formula	symmetry	system	method	volume [Å³/atom]	experiment
MgScNb3VN6	P6322	-	PBEsol	10	-
HfMgSc₂Se₆	C2/m	spin-paired calculation	r2SCAN+rVV10	24	-
TaV5C3	C2/m	-	r2SCAN	12	-
nickel oxyhydroxide	Cm	-	r2SCAN+U	8	-
AuGaHfO₃	R-3m	-	r2SCAN	14	-
Cu₁₀O₂₉W₈	C2/m	-	HSE06	14	-
GeMoNaP₃	P3m1	-	r2SCAN+rVV10	19	-
Al₂Mg₂O₅	P-1	-	r2SCAN	9	-
Au5BO4	C2	-	r2SCAN	15	-
FeNb₂O₇	P-1	-	r2SCAN+U+rVV10	12	-
monoclinic zinc molybdate	-	-	r2SCAN	11	ZnMoO4 (P-1): volume = 14.27 Å³/atom (diffraction)
SrCa3Cr4O8	P4/mmm	-	r2SCAN+U	13	-
NbSi	Cmcm	-	r2SCAN	15	-
Ag₂SnTe₃	Fddd	-	r2SCAN+rVV10	26	-
LiO₆Sc₂Ta	Pmn2₁	-	r2SCAN	12	-
Ni₂Te₂Tl	I4/mmm	-	r2SCAN	23	-
BNiV	Cmcm	-	r2SCAN	9	-
H₆NiV₂	I4/mmm	-	r2SCAN	6	-
BiF₅Sn	P4mm	-	r2SCAN+rVV10	15	-
FeBr2	Pnnm	-	r2SCAN+U+rVV10	25	FeBr2 (P-3m1): volume = 25.63 Å³/atom (293 K, diffraction)
N₅PrWZn₃	P2₁3	-	r2SCAN	16	-
ScFe	P6/mmm	-	r2SCAN	18	-
Ni₂O₄Zr	P1	-	r2SCAN+U	11	-
LiCAF	P-31c	-	r2SCAN+rVV10	11	volume = 11.57 Å³/atom (diffraction)
TaRhZn	P4/mmm	-	r2SCAN	15	-
Ga₂HfIn	Cmcm	-	r2SCAN	20	-
Nd2EuVSe6	P-3m1	-	r2SCAN	26	-
MnN₂Sc	P4/nmm	-	r2SCAN	10	-
Al(N3)3	R-3m	-	r2SCAN	31	-
AsCu₃MnRu	P4/nmm	-	r2SCAN	14	-
CoCuNi₂	P4/mmm	-	r2SCAN	11	-
Fe₁₀Mo₂Tb	Immm	-	r2SCAN	14	-